Simulation summary

| Crystal | Space group | System | Method | Remark | Result | measured |
|---|---|---|---|---|---|---|
| wolframite nickel tungsten oxide | - | Cl replacing O (Cl_O) (next to 1 Ni and 2 W), 1 in every 16 substituted | GGA-PBEsol | not the ground state | calculated widest gap in the density of states around EF 0.364 eV; calculated HOMO-LUMO energy gap ΔEHL 0.000 eV | undoped NiWO4 (monoclinic wolframite, P2/c): band gap 3.0 eV (powder, 300 K, optical absorption) |
| PdO2F2 | P-1 | neutral F vacancy (site 2 of 2), 30-atom cell | rVV10 | - | calculated widest gap in the density of states around EF 0.245 eV; calculated HOMO-LUMO energy gap ΔEHL 0.245 eV | - |
| HfFeIrGa | F-43m, cubic | - | r2SCANh+SOC | - | calculated widest gap in the density of states around EF 0.806 eV; calculated HOMO-LUMO energy gap ΔEHL 0.806 eV | - |
| InNH5OF4 | P-1 | neutral H vacancy (site 3 of 5), 24-atom cell | GW (G0W0@r2SCAN) | doubtful | calculated widest gap in the density of states around EF 5.497 eV | - |
| molybdic anhydride-II | P2₁/m, monoclinic | Te replacing Mo (Te_Mo), 1 in every 8 substituted | rVV10 | - | calculated widest gap in the density of states around EF 1.440 eV; calculated HOMO-LUMO energy gap ΔEHL 1.440 eV | undoped MoO3 (Pnma): optical gap 3.05 eV (approximate) |
| Mg₂ZnO₃ | Cmmm, orthorhombic | Au replacing Mg (Au_Mg) (site 1 of 3), 1 in every 16 substituted | DD-PBE0 | - | calculated widest gap in the density of states around EF 3.433 eV; calculated HOMO-LUMO energy gap ΔEHL 3.433 eV; net spin magnetisation per cell 1 Bohr magnetons; largest atomic spin magnetic moment 0.550 Bohr magnetons | - |
| ferric orthophosphate | C222₁, orthorhombic | Al replacing Fe (Al_Fe), 1 in every 4 substituted | PBEsol+SOC | not the ground state | calculated widest gap in the density of states around EF 1.382 eV; calculated HOMO-LUMO energy gap ΔEHL 1.382 eV | - |
| TiPtS₂Se₂ | Pm, monoclinic | neutral missing S atom (V_S) (next to 1 Pt and 2 Ti), supercell of 24 atoms | DD-r2SCANH+SOC | doubtful: the cells may differ in a second way, such as a distortion that only some of them made, so their differences needn't come from the stated change | calculated widest gap in the density of states around EF 0.739 eV; calculated HOMO-LUMO energy gap ΔEHL 0.739 eV | - |
| Ba₂LaTaO₆ | R-3, rhombohedral | Ce replacing La (Ce_La), 1 in every 4 substituted | HSE06 | - | calculated widest gap in the density of states around EF 2.987 eV; calculated HOMO-LUMO energy gap ΔEHL 2.185 eV; net spin magnetisation per cell 1 Bohr magnetons; largest atomic spin magnetic moment 0.920 Bohr magnetons | - |
| SnSb₂Te₄ | R-3m, rhombohedral | Y replacing Sb (Y_Sb), 25% Y substitution | vdW-DF-cx | - | calculated widest gap in the density of states around EF 0.414 eV; calculated HOMO-LUMO energy gap ΔEHL 0.414 eV | - |
| PdZnF₆ | R-3, rhombohedral | Cd replacing Zn (Cd_Zn), 1 in every 4 substituted | mBJ | - | calculated widest gap in the density of states around EF 3.167 eV; calculated HOMO-LUMO energy gap ΔEHL 3.167 eV | - |
| CaSnF₆ | Fm-3m, cubic | - | DD-r2SCANH | - | calculated widest gap in the density of states around EF 12.47 eV; calculated HOMO-LUMO energy gap ΔEHL 12.47 eV | - |
| lithium permanganate | Cmcm, orthorhombic | neutral missing Mn atom (V_Mn), supercell of 48 atoms | HISS | - | calculated widest gap in the density of states around EF 1.077 eV; calculated HOMO-LUMO energy gap ΔEHL 0.657 eV; net spin magnetisation per cell 5 Bohr magnetons; largest atomic spin magnetic moment 0.811 Bohr magnetons | - |
| CsScTl₂Cl₆ | R3, rhombohedral | - | HISS | - | calculated widest gap in the density of states around EF 5.228 eV; calculated HOMO-LUMO energy gap ΔEHL 5.228 eV | - |
| CaCO3-IIIb | P-1 | - | DD-r2SCANH | - | calculated widest gap in the density of states around EF 9.538 eV; calculated HOMO-LUMO energy gap ΔEHL 9.538 eV | - |
| CaMgGe | P4/nmm, tetragonal | - | HSEsol | - | calculated widest gap in the density of states around EF 0.539 eV; calculated HOMO-LUMO energy gap ΔEHL 0.539 eV | - |
| lanthanum pentaphosphide | P2₁/m, monoclinic | - | HSE06 | doubtful: the result may owe much to the strain of another method's geometry | calculated widest gap in the density of states around EF 0.311 eV; calculated HOMO-LUMO energy gap ΔEHL 0.311 eV | - |
| W3Se2Te4 | P3m1 | Ta substituting for W (site 2 of 3), 1 in 12 | r2SCAN+rVV10 | doubtful | calculated widest gap in the density of states around EF 0.568 eV | - |
| Mg2GaAl3O8 | R3m | neutral Mg vacancy (6-fold site), 56-atom cell | HSE06 | - | calculated widest gap in the density of states around EF 3.885 eV; calculated HOMO-LUMO energy gap ΔEHL 1.153 eV; net spin magnetisation per cell 2 Bohr magnetons; largest atomic spin magnetic moment 0.547 Bohr magnetons | - |
| KLiCd₃O₄ | Cm, monoclinic | P replacing O (P_O) (site 1 of 4), 1 in every 12 substituted | r²SCAN | - | calculated widest gap in the density of states around EF 0.525 eV; calculated HOMO-LUMO energy gap ΔEHL 0.525 eV | - |
| ditantalum pentoxide | Cmmm, orthorhombic | - | AM05 | - | calculated widest gap in the density of states around EF 2.129 eV; calculated HOMO-LUMO energy gap ΔEHL 2.129 eV | Ta2O5 (phase not stated): band gap 4.0 eV |
| β-zinc molybdenum oxide | - | Rh replacing Zn (Rh_Zn), 1 in every 4 substituted | GGA-PBEsol | doubtful: the moment doesn't fit the electron count, so bands are partly filled on this k-mesh | calculated widest gap in the density of states around EF 0.775 eV; calculated HOMO-LUMO energy gap ΔEHL 0.000 eV | undoped ZnMoO4 (wolframite, P2/c): band gap 3.22 eV |
| aluminate sodalite Cd₄Al₆O₁₂Te | - | - | HSE06 | - | calculated widest gap in the density of states around EF 3.870 eV; calculated HOMO-LUMO energy gap ΔEHL 3.870 eV | - |
| distrontium stannate | P4₂/ncm, tetragonal | Ca replacing Sr (Ca_Sr), 1 in every 8 substituted | r²SCAN | - | calculated widest gap in the density of states around EF 3.630 eV; calculated HOMO-LUMO energy gap ΔEHL 3.630 eV | undoped Sr2SnO4 (Cmce): optical gap 4.6 eV (roughly, at an unstated temperature, by optical absorption) |
| Sc₂Ga₃Al₃N₈ | Pm, monoclinic | neutral Al-on-Ga antisite (Al_Ga) (site 1 of 3), supercell of 32 atoms | HSE06 | - | calculated widest gap in the density of states around EF 4.224 eV; calculated HOMO-LUMO energy gap ΔEHL 4.224 eV | - |
| ramsdellite-type titanium(IV) oxide | - | Pt replacing Ti (Pt_Ti), 1 in every 8 substituted | GFN1-xTB (tight binding) | - | calculated widest gap in the density of states around EF 1.859 eV; calculated HOMO-LUMO energy gap ΔEHL 1.859 eV | undoped TiO2 (I41/amd): band gap 3.4 eV |
| Y₂Sc₄InN₇ | Imm2, orthorhombic | - | HSE06 | - | calculated widest gap in the density of states around EF 1.413 eV; calculated HOMO-LUMO energy gap ΔEHL 1.413 eV | - |
| Ga4AsSb3 | I-42m | - | HSE06 | - | calculated widest gap in the density of states around EF 0.757 eV; calculated HOMO-LUMO energy gap ΔEHL 0.757 eV | GaAs0.25Sb0.75 (alloy, F-43m): band gap 0.68 eV (polycrystal, 300 K, optical) |
| RbTaSBr4 | C2 | - | r2SCAN+D3(BJ)-ATM | - | calculated widest gap in the density of states around EF 2.293 eV; calculated HOMO-LUMO energy gap ΔEHL 2.293 eV | - |
| Sn₅Si₇ | Pmm2, orthorhombic | - | HSE06 | - | calculated widest gap in the density of states around EF 0.344 eV; calculated HOMO-LUMO energy gap ΔEHL 0.344 eV | - |
| Y2ScInN4 | Pmm2 | neutral Sc-on-Y antisite (site 1 of 2), 32-atom cell | HSE06 | - | calculated widest gap in the density of states around EF 1.844 eV; calculated HOMO-LUMO energy gap ΔEHL 1.844 eV | - |
| Ba7F12Cl2 | P-6 | - | evGW0@r2SCAN | - | calculated widest gap in the density of states around EF 9.461 eV; calculated HOMO-LUMO energy gap ΔEHL 9.461 eV | - |